Compound, Symmetry, Method, Result, experimental value
SrEuCl2F2, "P4mm, no. 99", HSE06, computed direct band gap 3.42 eV, -
NaCoNbSe3, "P2_1/m, no. 11", r²SCAN, computed direct band gap 0.37 eV, -
SrGa2Br4, C2/m, r²SCAN+rVV10, computed direct band gap 2.88 eV, -
lead monoxide (PbO), "Pnma, no. 62", HSE06, computed direct band gap 2.81 eV; computed electronic band gap E_g with SOC included 2.43 eV; computed minimum vertical band gap in the presence of SOC 2.69 eV, "PbO (P4/nmm): smallest direct gap 2.84 eV (300 K, optical absorption); PbO (tetragonal alpha-PbO, P4/nmm): band gap 1.9 eV (optical measurement)"
Rb3CeY2O6, "C2/m, no. 12", HSE06, computed direct band gap 2.44 eV, -
PbLu2S4, "Pnma, no. 62", HSE06, computed direct band gap 3.13 eV; computed electronic band gap E_g with SOC included 2.53 eV; computed minimum vertical band gap in the presence of SOC 2.75 eV, -
iron tetrafluoride (FeF4), "P2_12_12_1, no. 19", r²SCAN+U, computed direct band gap 1.70 eV, -
C9H14N2O4Pt, "P-1, no. 2", r²SCAN+rVV10, computed direct band gap 3.38 eV; computed electronic band gap E_g with SOC included 3.14 eV, -
Rb2VBr4, "I4/mmm, no. 139", HSE06, computed direct band gap 3.78 eV, -
Rb2ReCl4F2, "C2/m, no. 12", HSE06, computed direct band gap 2.94 eV, -
LiMnGe2O6, "C2/c, no. 15", HSE06, computed direct band gap 3.56 eV, -
ordered GaSb0.5P0.5, "I-42d, no. 122", HSE06, computed direct band gap 1.61 eV; computed electronic band gap E_g with SOC included 1.48 eV; computed minimum vertical band gap in the presence of SOC 1.50 eV, -
Tl2PaTaO6, "Fm-3m, no. 225", HSE06, computed direct band gap 3.25 eV; computed electronic band gap E_g with SOC included 3.01 eV; computed minimum vertical band gap in the presence of SOC 3.17 eV, -
potassium hexachlorotantalate(IV) (K2TaCl6), "Fm-3m, no. 225", HSE06, computed direct band gap 1.46 eV, -
V2O4(OH), "C2/m, no. 12", HSE06, computed direct band gap 1.73 eV, -
CaPt(BO3)2, "R-3, no. 148", HSE06, computed direct band gap 4.27 eV; computed electronic band gap E_g with SOC included 4.09 eV; computed minimum vertical band gap in the presence of SOC 4.25 eV, -